Al₂ZnCuY (I4mm) was studied in r2SCAN+SOC, where its volume per atom equals 18 Å^3/atom.
CuSrAs (P6₃/mmc) was studied in TM, where its volume per atom equals 22 Å^3/atom.
NaK₃CsH₅ (Cm) was studied in PET-MAD-S 1.6 (machine-learned potential), where its volume per atom equals 23 Å^3/atom.
CuAu₅ (P4/mmm) was studied in EAM (force field), where its volume per atom equals 16 Å^3/atom.
Within GGA-PBEsol, BaCaP2As2 (P-1) is found to have a volume per atom of 24 Å^3/atom.
HgMg₂S₃ (Cc) was studied in r²SCAN, where its volume per atom equals 24 Å^3/atom.
ordered Sn₁.₅Si₁.₅Pb (Amm2) (pressurized to 1 GPa) was studied in DFT-LDA, where its volume per atom equals 29 Å^3/atom.
Within MS-PBEl, PtNb₂ (I4/mcm) is found to have a volume per atom of 17 Å^3/atom.
NiAs-type ScTe was studied in OFR2, where its volume per atom equals 25 Å^3/atom.
Within rVV10, Pt₂ZrSSe₅ (P3m1) is found to have a volume per atom of 23 Å^3/atom.
Within vdW-DF3-opt1, WRu2Zn (Fm-3m) (at 7.5 GPa) is found to have a volume per atom of 14 Å^3/atom.
Within PET-OMAD-S (machine-learned potential), CuPdIrTi (F-43m) is found to have a volume per atom of 14 Å^3/atom.
SnPdF₆ (R-3) (biaxial ε_∥ = +1.5%, (0001) plane) was studied in GGA-PBEsol (remark: doubtful: two programs disagree under PBEsol), where its volume per atom equals 16 Å^3/atom.
In experiments on unstrained WSe2 (P63/mmc), the volume is 20.26 Å³/atom (diffraction). Within optB88-vdW, 2H-WSe2 (P63/mmc) (+3% biaxial strain in the (0001) plane) is found to have a volume per atom of 22 Å^3/atom.
Within PET-MAD-S 1.6 (machine-learned potential), In₃Ru₂Ta₃ (P-62m) is found to have a volume per atom of 18 Å^3/atom.
Within PET-MAD-S 1.6+D3(BJ) (machine-learned potential), Zn₂Ba₄AsP₃ (Cm) is found to have a volume per atom of 28 Å^3/atom.
Within GGA-PBEsol, Y₂LaC₃O₉F₃ (Amm2) is found to have a volume per atom of 11 Å^3/atom.
Within r²SCAN, In₂AgAsSe₂ (I-4m2) is found to have a volume per atom of 28 Å^3/atom.
Within SCAN, LiYAuIn (F-43m) is found to have a volume per atom of 19 Å^3/atom.
Within BEEF-vdW, MoNb₃Ti₄N₄ (I4mm) is found to have a volume per atom of 13 Å^3/atom.
Within revM06, Tl₂LaKI₆ (R3) (remark: doubtful: it relaxed to a cell whose proportions differ from the given one's by over 8%) is found to have a volume per atom of 49 Å^3/atom.
When SnCdLi2Se4 (Pna21) is measured, the volume is 25.80 Å³/atom (293 K, diffraction). Within DFT-LDA, SnCdLi₂Se₄ (I-42m) is found to have a volume per atom of 25 Å^3/atom.
Within HSE, CaGa2As2O7 (R32) is found to have a volume per atom of 15 Å^3/atom.
Experimentally, KNbF6 (P-4c2) has a volume of 16.85 Å³/atom (diffraction). KNbF6 (Fm-3m) was studied in PET-MAD-S 1.6 (machine-learned potential), where its volume per atom equals 23 Å^3/atom.
antiperovskite MgCo₃C was studied in HSEsol (remark: doubtful), where its volume per atom equals 11 Å^3/atom.
Within r²SCAN, Pb₃Ge₅ (Amm2) is found to have a volume per atom of 30 Å^3/atom.
PtRuO₄ (Cmmm) (pressurized to 2 GPa) was studied in HSE, where its volume per atom equals 10 Å^3/atom.
Within HISS, HfZrAl (Pm) is found to have a volume per atom of 21 Å^3/atom.
Within PET-OMAD-S (machine-learned potential), BiIn₄Sb₂Se (I-42m) (biaxial ε_∥ = -1%, (100) plane) is found to have a volume per atom of 34 Å^3/atom.
MoZnN₂ (P6₃/mmc) (biaxial ε_∥ = -0.75%, (10-10) plane) was studied in r²SCAN, where its volume per atom equals 10 Å^3/atom.
GaAlPSb (P3m1) was studied in r²SCAN, where its volume per atom equals 24 Å^3/atom.
VGaLi₂O₄ (I-4) was studied in HSE, where its volume per atom equals 11 Å^3/atom.